Computed values

GGA-PBEsol gives In substituting for Sc in scheelite-type ScVO4 [I41/a] (1 in 4) a theoretical widest gap near the Fermi level of 2.161 eV and a theoretical gap between filled and empty levels of 2.161 eV. In the lab, undoped ScVO4 (I41/amd) shows an optical gap of 3.49 eV (77 K, lowest band of the luminescence excitation spectrum).

mBJ predicts that carbon-site arsenic (As_C) (site 2 of 2) in orthorhombic K₂HN₃C₃O₃ [Cmcm] (on 1 of 6 sublattice sites) has a theoretical widest gap near the Fermi level of 2.785 eV and a theoretical gap between filled and empty levels of 2.123 eV. In the lab, undoped K2HN3C3O3 (Cmcm) shows an optical gap of 4.94 eV (UV absorption cut-off edge).